Benchmark for C10H12N2O7 (P1)

Volume
- measured: 9.33 Å³/atom (298 K, diffraction)
- calculated, r2SCAN+rVV10: 8.74 Å³/atom